fergusonite NbLuO<sub>4</sub> (C2/c), uniaxial strain ∥ [100]: +2.4%
functional: DFT-LDA
theoretical band gap: 3.67 eV

rhombohedral Al<sub>2</sub>MgSiO<sub>6</sub> (R-3)
functional: HSE06 hybrid DFT
theoretical smallest direct gap: 7.856 eV
hole mass (harmonic mean over directions): 1.867 m_e

CoSnPb (Ima2)
functional: DFT-LDA
density of states within about 0.4 eV of the Fermi level: 0.668 states/eV per atom

NbTi3Si2Ge2 (Pm)
functional: SevenNet-0 (machine-learned potential)
lowest optical phonon at the zone centre (negative if imaginary): 94.79 cm⁻¹

rock-salt CdS (Fm-3m), +1% biaxial strain in the (111) plane
functional: r2SCAN meta-GGA
lattice constant a: 5.480 Å
density: 5.832 g/cm³
mean distance to the nearest neighbour: 2.740 Å
shortest distance from S to its first shell of neighbours: 2.740 Å
longest distance from S to its first shell of neighbours: 2.740 Å
strain normal to the (111) plane: -0.881 %
experiment: unstrained CdS (Fm-3m): a = 5.464 Å (powder); unstrained CdS (wurtzite, P63mc): density 4.83 g/cm³

orthorhombic ZrCdCu<sub>2</sub>S<sub>2</sub>Se<sub>2</sub> (Fmm2)
functional: SevenNet-0 (machine-learned potential)
remark: without LO-TO splitting
highest zone-center phonon frequency: 332 cm-1

rhombohedral SrAg<sub>4</sub>P<sub>2</sub> (R-3m)
functional: HSE06 hybrid DFT
elastic constant C33: 99.31 GPa
elastic constant C44: 23.92 GPa
Poisson's ratio (Hill average): 0.329
longitudinal speed of sound in a polycrystal: 3.880 km/s
transverse speed of sound in a polycrystal: 1.960 km/s
elastic Debye temperature: 241.0 K

rhombohedral LuNa<sub>3</sub>F<sub>6</sub> (R3)
functional: r2SCAN meta-GGA
remark: without LO-TO splitting
highest zone-center phonon frequency: 476 cm-1